Calculations on rhombohedral elemental antimony (space group R-3m) (at 4 GPa) with MACE-MPA-0 (machine-learned potential) yield a volume of 28.8 Å³/atom. When Sb (R-3m) at ambient pressure is measured, the volume is 29.96 Å³/atom (4 K, diffraction). With revPBE, we obtain for Mg2CdZnSe4 (space group Pm) (-2% [100] uniaxial strain) an energy relative to the unstrained cell of 2.123 meV/atom and a uniaxial stress, positive in tension of -1.185 GPa. Calculations on molybdenum dioxydibromide (space group Cc) ([001], [010] shear strain component = +3%) with PBE yield a calculated band gap of 1.07 eV. Calculations on scandium orthotantalate (space group P-4m2) with LAK (remark: doubtful) yield an electron effective mass of 0.78 m_e.